compound & space group & system & functional & remark & result & lab value \\
\hline
NiCo$_3$RuSi$_{10}$ & Imm2, orthorhombic & (001) plane strained biaxially by +2% & PBEsol & - & electronic density of states near the Fermi level (within about 0.4 eV) 0.374 states/eV per atom; strain-induced change in total energy 8.027 meV/atom; avg. in-plane stress (+ = tension) 4.510 GPa & - \\
Hf2GeSiO8 & I-4 & - & WC & - & electron effective mass 1.21 mₑ & - \\
AlV & P4/mmm, tetragonal & in the unit cell of TiAl & PBE & - & mean nearest-neighbour (NN) spacing 2.825 Å; mean distance between the vanadium site and the 12 closest atoms 2.842 Å & - \\
MnBi2Te4 & - & sheet & PBE+U & - & valence band maximum below the vacuum level 4.85 eV & - \\
W$_2$Ba$_3$O$_8$ & R$\bar{3}$m, rhombohedral & in the unit cell of Ba$_3$Cr$_2$O$_8$ & r2SCAN & doubtful & electronic density of states near the Fermi level (within about 0.4 eV) 0.586 states/eV per atom & - \\
L11 NiCu & R-3m & - & PBEsol & - & net magnetic moment μ 0.09 μB/atom & - \\
GaBP$_2$ & R3m, rhombohedral & (0001) plane strained biaxially by -2% & PET-OMAD-S (machine-learned potential) & - & strain-induced change in total energy 8.779 meV/atom; avg. in-plane stress (+ = tension) -4.752 GPa & - \\
Mo$_3$NbS$_7$Se & P3m1, trigonal & P = 4 GPa & GFN1-xTB (tight binding) & - & V/N 16.5 A^3/atom & - \\
orthorhombic V$_2$O$_5$ & Pmmn, orthorhombic & (100) plane strained biaxially by +1% & PBE & - & hole effective mass (harmonic mean over directions) 4.149 mₑ; strain-induced change in total energy 0.717 meV/atom; avg. in-plane stress (+ = tension) 0.798 GPa & - \\
CuAu-I Al$_{0.5}$Ga$_{0.5}$As & - & - & PBE & doubtful & static dielectric constant ε$_0$ 14.2 & - \\
Ni$_3$Co$_3$Fe$_2$ & P$\bar{4}$m2, tetragonal & (001) plane strained biaxially by +0.75% & MACE-MPA-0 (machine-learned potential) & - & strain-induced change in total energy 0.716 meV/atom; avg. in-plane stress (+ = tension) 1.343 GPa & - \\
Ga$_2$InScS$_6$ & R3, rhombohedral & - & PBEsol & - & V/N 19.6 A^3/atom & - \\
L12 MnPt3 & Pm-3m & - & PBE & - & net magnetic moment μ 1.04 μB/atom & saturation moment per atom 1.01 μB \\
InGa2AlAs4 & Cm & - & LDA & - & D$_{calc}$ 5.136 g/cm3; mean nearest-neighbour (NN) spacing 2.454 Å; cell parameter a 15.03 Å; cell length b 4.034 Å; cell parameter along the c axis 6.999 Å; β (conventional cell) 117.7 ° & - \\
Cr3Co3Ir2 & P-6m2 & +1.6% biaxial strain in the (0001) plane, other dimensions held & PBE & - & computed band gap E$_g$ 0.00 eV & - \\
ordered HgCl$_{0.5}$I$_{0.5}$ & I4mm, tetragonal & - & LDA & doubtful: it includes the strain energy of another functional's geometry & enthalpy of formation -0.56 eV per atom & - \\